First-principles data

hybrid DFT (HSE06) gives a neutral vacancy on the S sublattice in a sheet of zirconium disulfide (biaxial strain ε_∥ = -0.75%, cell size 36 atoms) a valence band maximum below the vacuum level of 5.13 eV.
DFT-PBEsol gives a (110)-cut slab of IrCuAl2 (t ≈ 8 Å, outermost Al atoms replaced with Co) a net magnetization of 0.49 μ_B/atom.
DFT-PBE gives the (11-20) surface of wurtzite InSb [P63mc] (9.4 Å film) a surface energy per unit area of 0.31 J/m2.
DFT-PBE gives HInO2 [Pmn21] a lattice constant a of 3.337 Å, a length of lattice vector b of 4.643 Å and a lattice parameter c of 5.373 Å. When it is measured, a = 3.27, b = 4.56, c = 5.26 Å (diffraction, on the paper's own axes).